DFT results

rutile WO2 (P42/mnm)
functional: DFT-PBEsol
mean atomic volume: 11 Å³ per atom
experimental value: WO2 (P21/c): volume 11.09 Å³/atom (diffraction)

Lu2CNIBr, free-standing 2D crystal
functional: DFT-PBEsol
density of states within about 0.2 eV of the Fermi energy: 0.161 states/eV per atom

monoclinic HfZr2N3 (C2/c, monoclinic)
functional: DFT-PBE
density of states within about 0.4 eV of the Fermi energy: 0.309 states/eV per atom

FeMnSSe (R3m), +2.4% biaxial strain in the (10-10) plane
functional: DFT-PBEsol
ε⊥ (normal to the (10-10) plane): -2.180 %